Compound, Space group, System, Method, Remark, Result, observed
Ga4Al3P7, R3, "Ge substituting for P (site 3 of 3), 1 in 21", HSE06, -, theoretical largest energy gap near the Fermi level 1.984 eV; theoretical energy separation between the highest filled and lowest empty states 0.000 eV, -
Cd5Zn3S8, P3m1, "In substituting for Cd (site 2 of 5), 1 in 15", GGA-PBEsol, -, theoretical largest energy gap near the Fermi level 0.901 eV; theoretical energy separation between the highest filled and lowest empty states 0.000 eV, -
TiHf2NbO8, Cmmm, -, AM05, -, theoretical largest energy gap near the Fermi level 2.279 eV; theoretical energy separation between the highest filled and lowest empty states 0.000 eV, -
CuBiMo2O8, P1, "Bi_i^{0}, supercell size: 36 atoms", DD-PBE0, -, theoretical largest energy gap near the Fermi level 1.252 eV; theoretical energy separation between the highest filled and lowest empty states 1.252 eV; cell spin magnetic moment 1 Bohr magnetons; highest spin magnetic moment among all atomic sites 0.489 Bohr magnetons, -
PbTi2O5, Pmmn, "v_Ti^{0}, supercell size: 32 atoms", LDA, doubtful, theoretical largest energy gap near the Fermi level 0.952 eV, -
Cd7ZnS2Se6, Pm, "Cl substituting for S (next to 3 Cd and 1 Zn), 1 in 4", HSE06, -, theoretical largest energy gap near the Fermi level 1.442 eV; theoretical energy separation between the highest filled and lowest empty states 0.000 eV, -
KTl2TaSe4, I-42m, "Cd_Tl, 25% Cd-doped", N12-SX, "doubtful: a hybrid seldom loses a moment, so this one has probably kept a false state from its start", theoretical largest energy gap near the Fermi level 1.164 eV; theoretical energy separation between the highest filled and lowest empty states 0.000 eV; cell spin magnetic moment 0.000 Bohr magnetons; highest spin magnetic moment among all atomic sites 0.000 Bohr magnetons, -
Ag2Cu2TiS4, I-42m, "Al substituting for Ti, 1 in 4", HSE06, -, theoretical largest energy gap near the Fermi level 2.274 eV; theoretical energy separation between the highest filled and lowest empty states 0.000 eV; highest spin magnetic moment among all atomic sites 0.085 Bohr magnetons, -
PbGeTeO6, P312, -, sX-LDA, -, theoretical largest energy gap near the Fermi level 3.181 eV; theoretical energy separation between the highest filled and lowest empty states 3.181 eV, -
HfTiS3Se, P-1, "Y_Hf (site 1 of 2), 1 out of 4", HSE06+D3(BJ), -, theoretical largest energy gap near the Fermi level 0.471 eV; theoretical energy separation between the highest filled and lowest empty states 0.000 eV, -
FrZnAs, P6_3/mmc, -, HSE06, -, theoretical largest energy gap near the Fermi level 0.659 eV; theoretical energy separation between the highest filled and lowest empty states 0.659 eV, -
Mg2Zn3Se3Te2, Cm, -, evGW0@r²SCAN, -, theoretical largest energy gap near the Fermi level 2.800 eV; theoretical energy separation between the highest filled and lowest empty states 2.800 eV, -
Cd7S5Se2, I-4m2, -, DD-RSH-CAM, -, theoretical largest energy gap near the Fermi level 2.280 eV; theoretical energy separation between the highest filled and lowest empty states 2.280 eV, -
Ag2WSe4, -, 2D form, r²SCAN, -, theoretical largest energy gap near the Fermi level 1.331 eV; theoretical energy separation between the highest filled and lowest empty states 1.331 eV, -
Cd3SnTe4, I-42m, "Cd_Sn^{0}, supercell size: 32 atoms", HSE06, -, theoretical largest energy gap near the Fermi level 0.963 eV; theoretical energy separation between the highest filled and lowest empty states 0.963 eV, -
Ba2YB2O6Cl, P2_1/m, "v_B^{0} (site 1 of 2), supercell size: 48 atoms", evGW0@r²SCAN, doubtful, theoretical largest energy gap near the Fermi level 3.272 eV, -
Ga4AlAs2Sb3, Cm, -, HSE06, -, theoretical largest energy gap near the Fermi level 1.018 eV; theoretical energy separation between the highest filled and lowest empty states 1.018 eV, -
MgCdSTe, I2_12_12_1, "As_S, 1 out of 8", DD-r²SCANH, doubtful, theoretical largest energy gap near the Fermi level 1.335 eV, -
Ba4SeTe3, Pmmm, "As_Te (site 2 of 2), 1 out of 12", GW (G0W0@r²SCAN), doubtful, theoretical largest energy gap near the Fermi level 1.081 eV, -
Ag2CdSnS3Se, Cm, -, GGA-PBEsol, doubtful, theoretical largest energy gap near the Fermi level 0.284 eV, -
InGaZnO4, R3m, -, MN12-SX, -, theoretical largest energy gap near the Fermi level 2.480 eV; theoretical energy separation between the highest filled and lowest empty states 2.480 eV, InGaZnO4 (phase not stated): band gap = 3.4 eV
KNaHgTe2, I-4m2, -, DD-RSH-CAM, -, theoretical largest energy gap near the Fermi level 1.206 eV; theoretical energy separation between the highest filled and lowest empty states 1.206 eV, -
Ca2Nb2O7, Fd-3m, "Au substituting for Nb, 1 in 8", GGA-PBEsol, -, theoretical largest energy gap near the Fermi level 0.683 eV; theoretical energy separation between the highest filled and lowest empty states 0.180 eV, undoped Ca2Nb2O7 (phase not stated): band gap = 4.3 eV (powder)
Ge3Si2, I41/amd, -, HSE06, -, theoretical largest energy gap near the Fermi level 0.954 eV; theoretical energy separation between the highest filled and lowest empty states 0.954 eV, "Si0.4Ge0.6 (alloy, amorphous): optical gap = 1.53 eV (film, hydrogenated (about 10 at.% H), E04 gap (absorption 10^4 cm-1), photothermal deflection spectroscopy)"
alpha-quartz silicon(IV) oxide, -, "Se_Si, 1 out of 9", HSE06, -, theoretical largest energy gap near the Fermi level 5.549 eV; theoretical energy separation between the highest filled and lowest empty states 5.549 eV, "undoped SiO2 (quartz, P3121): band gap = 9.0 eV (approximate)"
Mg2CdHgSe4, I-42m, "Au substituting for Hg, 1 in 4", GGA-PBEsol, -, theoretical largest energy gap near the Fermi level 0.715 eV; theoretical energy separation between the highest filled and lowest empty states 0.000 eV, -
orthorhombic perovskite YGaO3, -, -, DD-PBE0, -, theoretical largest energy gap near the Fermi level 6.432 eV; theoretical energy separation between the highest filled and lowest empty states 6.432 eV, -
Sc4Al3N7, Cm, "v_Al^{0} (site 3 of 3), supercell size: 42 atoms", HISS, "doubtful: the moment doesn't fit the electron count, so bands are partly filled on this k-mesh", theoretical largest energy gap near the Fermi level 0.621 eV; theoretical energy separation between the highest filled and lowest empty states 0.000 eV; cell spin magnetic moment 1.5 Bohr magnetons; highest spin magnetic moment among all atomic sites 0.635 Bohr magnetons, -
orthorhombic MgSiN2, Pna21, "As substituting for N (site 1 of 2), 1 in 16", TASK, -, theoretical largest energy gap near the Fermi level 4.679 eV; theoretical energy separation between the highest filled and lowest empty states 4.679 eV, "undoped MgSiN2 (wurtzite-type superstructure, orthorhombic, Pna21): band gap = 5.6 eV (powder, X-ray absorption and emission spectroscopy)"
rock-salt CaO, Fm-3m, -, mBJ, -, theoretical largest energy gap near the Fermi level 5.269 eV; theoretical energy separation between the highest filled and lowest empty states 5.269 eV, band gap = 7.0 eV
chalcopyrite zinc silicon diarsenide, I-42d, "Ge_Si, 1 out of 8", GW (G0W0@HSE06), -, theoretical largest energy gap near the Fermi level 1.481 eV; theoretical energy separation between the highest filled and lowest empty states 1.481 eV, "undoped ZnSiAs2 (chalcopyrite, I-42d): band gap = 1.74 eV (300 K)"
RhTe6Cl3, R-3c, "Cl_i^{0}, supercell size: 40 atoms", rVV10, -, theoretical largest energy gap near the Fermi level 0.782 eV; theoretical energy separation between the highest filled and lowest empty states 0.000 eV, -